Computed values

With revPBE+D3(BJ), we obtain for As2S3 (C2/m) (remark: without LO-TO splitting) an ω_max(Γ) of 345 cm-1. Calculations on ordered W0.25Mo0.75S2 (No. 25) (+5.4% shear strain between [100] and [010]) with PBE+D3(BJ) yield a calculated band-gap energy of 0.75 eV. Calculations on AuGaBr4 (No. 12) with DFT-LDA yield a harmonic average of the effective mass of holes over crystal directions of 2.754 m_0. With GGA-PBEsol, we obtain for a two-dimensional structure of BiSbTe3 (+1.6% biaxial strain in its plane) an E_vac − E_VBM of 5.21 eV. Calculations on ordered In0.75Ga0.25Se0.5S0.5 (No. 156) (+3% biaxial strain in the (0001) plane) with r²SCAN+D3(BJ) yield an effective mass of electrons of 0.16 m_0. With DFT-LDA, we obtain for CdMg3SSe3 (R3m) a formation energy of -1.12 eV per atom. With r2SCAN meta-GGA, we obtain for IrCo2Ni (No. 156) a magnetization M of 1.27 μB/atom. Calculations on rock-salt thallous bromide (No. 225) (-1.2% uniaxial strain along [001]) with GGA-PBE yield a volume per atom of 38.4 A^3/atom. In the lab, unstrained TlBr (Pm-3m) shows a volume of 31.52 Å³/atom (diffraction). Calculations on AuScAsCl (No. 156) (on the lattice of AuInAsCl) with rev-vdW-DF2 yield an average nearest-neighbour interatomic distance of 2.601 angstrom and an average distance from the Sc site to its 4 nearest neighbors of 2.715 angstrom. With MACE-MPA-0 (machine-learned potential), we obtain for Pb2PTaO6 (No. 38) a formation energy of -1.99 eV per atom. Calculations on ordered Ga0.25Al0.75S (No. 121) with r2SCAN meta-GGA yield a density of states within about 0.2 eV of the Fermi energy of 0.052 states/eV per atom. Calculations on GeWO5 (No. 25) (on the lattice of SnWO5) with GGA-PBEsol yield an average nearest-neighbour interatomic distance of 1.856 angstrom and a mean radius of the first coordination shell around the germanium site of 2.145 angstrom. Calculations on Td-tantalum iridium telluride (-1% biaxial strain in the (001) plane) with r²SCAN+D3(BJ) yield an energy relative to the unstrained structure of 2.358 meV per atom and an average in-plane normal stress (+ tensile, − compressive) of -1.430 GPa. Calculations on Ni2CuAl3 (Pm) with EAM (force field) (remark: doubtful: it relaxed to a cell whose proportions differ from the given one's by over 8%; without LO-TO splitting) yield an ω_max(Γ) of 336 cm-1. Calculations on ordered MoSe1.5Te0.5 (No. 156) (+1.5% biaxial strain in the (0001) plane, other dimensions held) with HSE06@PBE yield a calculated band-gap energy of 1.01 eV. Experimentally, MoSe1.5Te0.5 (alloy, P63/mmc) has an optical gap of 1.42 eV (1 layer, photoluminescence peak). With MACE-MPA-0 (machine-learned potential), we obtain for TaNbCo6 (P4/mmm) a volume per atom of 12.2 A^3/atom.